Computed values

Ca2In2S5, sheet | HSE06+D3 | calculated electronic band gap: 1.96 eV
lutetium oxide bromide, sheet | HSE06+D3 | calculated electronic band gap: 5.16 eV
ZrSnS2TeSe (Pc), 2 + 2 superlattice | rVV10 | calculated electronic band gap: 0.00 eV
CsAlAsH (P3m1) | HISS | calculated electronic band gap: 3.10 eV
Gd2Ir3Rh3C2 (R-3m), 1 + 1 superlattice | PBEsol+DMFT (remark: 4f levels left out) | calculated electronic band gap: 0.00 eV
MoPt2-type VPt2 | PBEsol | calculated electronic band gap: 0.00 eV
Y3PTe2 (P-3m1) | revTPSS | calculated electronic band gap: 0.00 eV
alpha-silver gallate | LDA | calculated electronic band gap: 0.64 eV; vs measured: optical gap = 2.4 eV (powder, optical onset)
WRh2Ni (I4/mmm) | PBEsol | calculated electronic band gap: 0.00 eV
Fe2CoNi2Ir7 (Cmm2), 2 + 2 superlattice | PBEsol | calculated electronic band gap: 0.00 eV
ordered YSn0.5Ge0.5 (Amm2), 3 + 3 superlattice | HISS | calculated electronic band gap: 0.00 eV
tetragonal perovskite barium titanium oxide | HSE06 | calculated electronic band gap: 3.33 eV; vs measured: band gap = 3.3 eV (perovskite, approximate)